{"formula": "SrPt2Ge", "sg": "P63/mmc", "xc": "r2SCAN", "unit-cell parameter a [angstrom]": 4.355, "lattice parameter c [angstrom]": 10.67, "calculated density [g/cm³]": 10.44, "nearest-neighbor distance averaged over all atoms [angstrom]": 2.729, "minimum nearest-neighbour distance [angstrom]": 2.571}
{"formula": "Pb5S2Te3", "sg": "C2/m", "case": "Se substituting for Te (site 1 of 2), 1 in 9", "xc": "r2SCAN", "unit-cell parameter a [angstrom]": 7.695, "lattice parameter b [angstrom]": 4.449, "lattice parameter c [angstrom]": 18.31, "⟨dNN⟩ (dopant site, 6-fold coordination) [angstrom]": 3.124, "lattice volume change on a per-atom basis [%]": -1.072}
{"formula": "SrPdAuSi2", "sg": "I-4m2", "case": "Ga substitutional on Si, 1/10 substitution", "xc": "r2SCAN", "unit-cell parameter a [angstrom]": 4.394, "lattice parameter c [angstrom]": 9.997, "⟨dNN⟩ (dopant site, 5-fold coordination) [angstrom]": 2.630, "lattice volume change on a per-atom basis [%]": 1.053}
{"formula": "SnGe13", "sg": "P1", "case": "As substitutional on Ge (site 12 of 13), 1/26 substitution", "xc": "r2SCAN", "unit-cell parameter a [angstrom]": 4.087, "lattice parameter b [angstrom]": 9.103, "lattice parameter c [angstrom]": 9.962, "⟨dNN⟩ (dopant site, 4-fold coordination) [angstrom]": 2.525, "lattice volume change on a per-atom basis [%]": 1.109}
{"formula": "CaAgAl6", "sg": "P4/mmm", "case": "Pb substituting for Al (4-fold site), 1 in 24", "xc": "r2SCAN", "unit-cell parameter a [angstrom]": 4.331, "lattice parameter c [angstrom]": 8.699, "⟨dNN⟩ (dopant site, 4-fold coordination) [angstrom]": 2.789, "lattice volume change on a per-atom basis [%]": 2.512}
{"formula": "Rb2Ag4S3", "sg": "C2/m", "xc": "r2SCAN", "unit-cell parameter a [angstrom]": 18.08, "lattice parameter b [angstrom]": 4.301, "lattice parameter c [angstrom]": 11.85, "cell angle beta (conventional cell) [°]": 108.4, "lab value": "a = 17.88, b = 4.331, c = 11.849 Å (powder, Guinier X-ray diffraction, on the paper's own axes)"}
{"formula": "Sc4As3Se", "sg": "Cmmm", "case": "S substitutional on Se, 1/4 substitution", "xc": "r2SCAN", "unit-cell parameter a [angstrom]": 7.718, "lattice parameter b [angstrom]": 10.91, "lattice parameter c [angstrom]": 3.858, "⟨dNN⟩ (dopant site, 6-fold coordination) [angstrom]": 2.715, "lattice volume change on a per-atom basis [%]": -0.760}
{"formula": "Fe3In", "sg": "P63/mmc", "xc": "r2SCAN", "unit-cell parameter a [angstrom]": 5.496, "lattice parameter c [angstrom]": 4.320}
{"formula": "MgNiIn", "sg": "Pnma", "xc": "r2SCAN", "unit-cell parameter a [angstrom]": 8.472, "lattice parameter b [angstrom]": 4.326, "lattice parameter c [angstrom]": 6.153, "calculated density [g/cm³]": 5.827, "nearest-neighbor distance averaged over all atoms [angstrom]": 2.570, "minimum nearest-neighbour distance [angstrom]": 2.552}
{"formula": "K2P2O5F2", "sg": "C2/c", "xc": "HSE06", "unit-cell parameter a [angstrom]": 12.96, "lattice parameter b [angstrom]": 7.788, "lattice parameter c [angstrom]": 7.297}
{"formula": "Cd5Hg2Te7", "sg": "Cm", "case": "Se substitutional on Te (site 3 of 7), 1/21 substitution", "xc": "r2SCAN", "unit-cell parameter a [angstrom]": 8.016, "lattice parameter b [angstrom]": 4.628, "lattice parameter c [angstrom]": 26.55, "⟨dNN⟩ (dopant site, 4-fold coordination) [angstrom]": 2.700, "lattice volume change on a per-atom basis [%]": -0.887}
{"formula": "Y2ZnGeN4", "sg": "Pm", "xc": "r2SCAN", "unit-cell parameter a [angstrom]": 5.254, "lattice parameter b [angstrom]": 3.477, "lattice parameter c [angstrom]": 6.864}
{"formula": "Ag5Al7", "sg": "Pm", "xc": "r2SCAN", "unit-cell parameter a [angstrom]": 5.653, "lattice parameter b [angstrom]": 3.984, "lattice parameter c [angstrom]": 9.187}
{"formula": "TiMo3Se7Te", "sg": "P1", "case": "S substituting for Se (site 3 of 7), 1 in 14", "xc": "r2SCAN+D3(BJ)", "unit-cell parameter a [angstrom]": 3.354, "lattice parameter b [angstrom]": 5.841, "lattice parameter c [angstrom]": 13.43, "⟨dNN⟩ (dopant site, 3-fold coordination) [angstrom]": 2.409, "lattice volume change on a per-atom basis [%]": -0.774}
{"formula": "Pb2Cd6Se5Te3", "sg": "P1", "xc": "HSE06", "unit-cell parameter a [angstrom]": 4.478, "lattice parameter b [angstrom]": 8.484, "lattice parameter c [angstrom]": 14.64}
{"formula": "TaPt", "sg": "P4/nmm", "case": "Ni substitutional on Pt, 1/16 substitution", "xc": "r2SCAN", "unit-cell parameter a [angstrom]": 3.333, "lattice parameter c [angstrom]": 5.964, "⟨dNN⟩ (dopant site, 14-fold coordination) [angstrom]": 2.928, "lattice volume change on a per-atom basis [%]": -0.820}
{"formula": "NiBiTe", "sg": "P3m1", "xc": "r2SCAN", "unit-cell parameter a [angstrom]": 3.930, "lattice parameter c [angstrom]": 5.447}
{"formula": "ScNi2AsO6", "sg": "R3", "case": "Ti substituting for Sc, 1 in 4", "xc": "r2SCAN", "unit-cell parameter a [angstrom]": 5.027, "lattice parameter c [angstrom]": 13.68, "⟨dNN⟩ (dopant site, 6-fold coordination) [angstrom]": 2.068, "lattice volume change on a per-atom basis [%]": -0.515}
{"formula": "CuIn3P2Te2", "sg": "P-4m2", "case": "Ge substitutional on P, 1/8 substitution", "xc": "r2SCAN", "unit-cell parameter a [angstrom]": 4.280, "lattice parameter c [angstrom]": 12.28, "⟨dNN⟩ (dopant site, 4-fold coordination) [angstrom]": 2.583, "lattice volume change on a per-atom basis [%]": 0.657}
{"formula": "lithium niobate-type zinc metagermanate", "case": "Ga substitutional on Zn, 1/8 substitution", "xc": "r2SCAN", "unit-cell parameter a [angstrom]": 5.029, "lattice parameter c [angstrom]": 13.24, "⟨dNN⟩ (dopant site, 3-fold coordination) [angstrom]": 1.942, "lattice volume change on a per-atom basis [%]": 1.982}
{"formula": "Mg2SiTe4", "sg": "I-42m", "xc": "r2SCAN", "unit-cell parameter a [angstrom]": 6.635, "lattice parameter c [angstrom]": 11.04}
{"formula": "KCd2F5", "sg": "Immm", "xc": "HSE06", "unit-cell parameter a [angstrom]": 3.531, "lattice parameter b [angstrom]": 5.706, "lattice parameter c [angstrom]": 11.91, "calculated density [g/cm³]": 4.968, "nearest-neighbor distance averaged over all atoms [angstrom]": 2.329, "minimum nearest-neighbour distance [angstrom]": 2.180}
{"formula": "TaW4MoN6", "sg": "P3m1", "case": "C substitutional on N (site 2 of 6), 1/24 substitution", "xc": "r2SCAN", "unit-cell parameter a [angstrom]": 2.963, "lattice parameter c [angstrom]": 18.86, "⟨dNN⟩ (dopant site, 4-fold coordination) [angstrom]": 2.064, "lattice volume change on a per-atom basis [%]": 0.404}
{"formula": "La2YAlO6", "sg": "R-3", "case": "Ca substitutional on Y, 1/4 substitution", "xc": "r2SCAN", "unit-cell parameter a [angstrom]": 5.765, "lattice parameter c [angstrom]": 13.60, "⟨dNN⟩ (dopant site, 6-fold coordination) [angstrom]": 2.265, "lattice volume change on a per-atom basis [%]": 0.096}
{"formula": "disilver trioxide", "sg": "Fdd2", "case": "Se substitutional on Ag, 25% Se-doped", "xc": "r2SCAN", "unit-cell parameter a [angstrom]": 10.99, "lattice parameter b [angstrom]": 13.53, "lattice parameter c [angstrom]": 3.677, "⟨dNN⟩ (dopant site, 4-fold coordination) [angstrom]": 2.007, "lattice volume change on a per-atom basis [%]": 8.027}
{"formula": "AgSn4Sb5", "sg": "I4/mmm", "case": "Ge substitutional on Sn (site 2 of 2), 1/20 substitution", "xc": "r2SCAN", "remark": "doubtful: the cells may differ in a second way, such as a distortion that only some of them made, so their differences needn't come from the stated change", "unit-cell parameter a [angstrom]": 4.309, "lattice parameter c [angstrom]": 29.95, "lattice volume change on a per-atom basis [%]": -0.131}
{"formula": "CuMoO4-III", "sg": "P-1", "case": "Ge substituting for O (next to 2 Cu and 1 Mo), 1 in 16", "xc": "PBEsol", "remark": "not the ground state", "unit-cell parameter a [angstrom]": 4.791, "lattice parameter b [angstrom]": 5.213, "lattice parameter c [angstrom]": 5.673, "⟨dNN⟩ (dopant site, 3-fold coordination) [angstrom]": 1.911, "lattice volume change on a per-atom basis [%]": 5.736}
{"formula": "Zr4InC2Se", "sg": "P-6m2", "xc": "r2SCAN", "unit-cell parameter a [angstrom]": 3.422, "lattice parameter c [angstrom]": 13.79}
{"formula": "BaCo2F6", "sg": "P-31m", "xc": "HSE06", "unit-cell parameter a [angstrom]": 5.448, "lattice parameter c [angstrom]": 5.544, "calculated density [g/cm³]": 4.301, "nearest-neighbor distance averaged over all atoms [angstrom]": 2.115, "minimum nearest-neighbour distance [angstrom]": 2.053}
{"formula": "Na2HgGeS4", "sg": "Fmm2", "xc": "HSE06", "unit-cell parameter a [angstrom]": 7.923, "lattice parameter b [angstrom]": 7.922, "lattice parameter c [angstrom]": 12.88, "calculated density [g/cm³]": 3.676, "nearest-neighbor distance averaged over all atoms [angstrom]": 2.393, "mean separation ⟨d⟩ between sodium and its 4 closest neighbors [angstrom]": 2.727}
{"formula": "Ga7As5Sb2", "sg": "Imm2", "xc": "r2SCAN", "unit-cell parameter a [angstrom]": 4.106, "lattice parameter b [angstrom]": 28.76, "lattice parameter c [angstrom]": 5.782}
{"formula": "Zr4CoPd", "sg": "P4/mcc", "xc": "r2SCAN", "unit-cell parameter a [angstrom]": 6.492, "lattice parameter c [angstrom]": 5.471, "calculated density [g/cm³]": 7.637, "nearest-neighbor distance averaged over all atoms [angstrom]": 2.699, "minimum nearest-neighbour distance [angstrom]": 2.692}